DFT results

Measurements on PdSe (P42/mbc) find a = 11.565, c = 6.998 Å (153 K, diffraction). Calculations on PdSe in P42/mbc with optB88-vdW yield a lattice parameter a of 11.789 Å and a c lattice constant of 7.108 Å. In experiments on Na (Im-3m), a = 4.291 Å (cI2). With HSEsol, we obtain for sodium (Na) in Im-3m, no. 229 a lattice parameter a of 4.201 Å. Experimentally, CeRu4P12 (Im-3) has a = 8.038 Å (filled skutterudite). With optB88-vdW, we obtain for CeRu4P12 in Im-3 a lattice parameter a of 8.122 Å. Experiment gives Mo2N (I41/amd) a = 4.21, c = 8.06 Å (tetragonal). With vdW-DF-cx, we obtain for beta-dimolybdenum nitride a lattice parameter a of 4.228 Å and a c lattice constant of 7.947 Å. Experiment gives KFeO2 (Pbca) a = 5.6, b = 11.26, c = 15.941 Å (320 K, neutron powder diffraction, on the paper's own axes). Calculations on potassium ferrite (KFeO2) in Pbca, no. 61 with rev-vdW-DF2 yield a lattice parameter a of 5.535 Å, a b of 11.127 Å and a c lattice constant of 15.896 Å. When Pd2Ge (P-62m) is measured, a = 6.712, c = 3.408 Å (Fe2P type). Calculations on hexagonal Pd2Ge in P-62m with B3LYP yield a lattice parameter a of 6.774 Å and a c lattice constant of 3.586 Å. As measured, SnS2 (P-3m1) has a = 3.638, c = 5.88 Å (CdI2 (brucite) type, one-layer hexagonal, single crystal, 300 K, single-crystal X-ray diffraction). Calculations on 2H-tin(IV) sulfide with PBE0 yield a lattice parameter a of 3.663 Å and a c lattice constant of 6.807 Å. When Te (P3121) is measured, a = 4.45 Å (hex). With r2SCANh, we obtain for trigonal Te in P3121 a lattice parameter a of 4.712 Å and a c lattice constant of 5.834 Å.